DFT results

crystal; symmetry; system; functional; remark; result; measured
tetragonal TaPd; P4/mmm; -; HSE06; -; average volume per atom 16.0 Å^3/atom; -
RbNaBa2P2; P-4m2; -; AM05; without LO-TO splitting; highest-frequency Γ mode without LO–TO splitting 210 cm⁻¹; -
orthorhombic Sr₂LiAuIn₄; Amm2; -; r2SCAN; -; E_f -0.53 eV/atom; -
tetragonal Ba₂MgZnN; P4/mmm; -; SevenNet-l3i5 (machine-learned potential); without LO-TO splitting; highest-frequency Γ mode without LO–TO splitting 574 cm⁻¹; -
tetragonal CaAgO₂; P4/mmm; -; r2SCAN; -; "density of states within about 0.2 eV of the Fermi energy 0.330 states/eV per atom; average Fermi velocity 5.621 10⁵ m/s"; -
monoclinic Sc₅Ga₄; C2/m; -; r2SCAN; -; E_f -0.58 eV/atom; -
hexagonal PtZn₂Ga; P6₃/mmc; -; mTASK; doubtful: the k-mesh, or the interpolation on it, may be too coarse; density of states within about 0.2 eV of the Fermi energy 0.197 states/eV per atom; -
orthorhombic CFN; Imm2; -; r2SCAN+D3(BJ); doubtful; hole eff. mass (directional harmonic avg.) 4.107 m0; -
trigonal Al₃PAsSb; P3m1; -; PBEsol; doubtful; static k value 12.1; -
Mg5Zr3; I4/mmm; -4.5% biaxial strain in the (001) plane, other dimensions held; MACE-MPA-0 (machine-learned potential); -; "ΔE vs. the undeformed cell 46.40 meV atom⁻¹; direction-averaged in-plane stress σ_ip (positive for tension) -8.153 GPa"; -
WZ indium phosphide; -; +0.75% shear, axes [0001] and [11̄00]; RS-DDH; -; calculated E_gap 1.21 eV; InP (P63mc): band gap 1.42 eV (nanostructure, 300 K, photoluminescence)
monoclinic InGa₆P₄Sb₃; Cm; -; r2SCAN; -; mean distance d_avg of the 4 nearest atoms from the P site 2.430 angstrom; -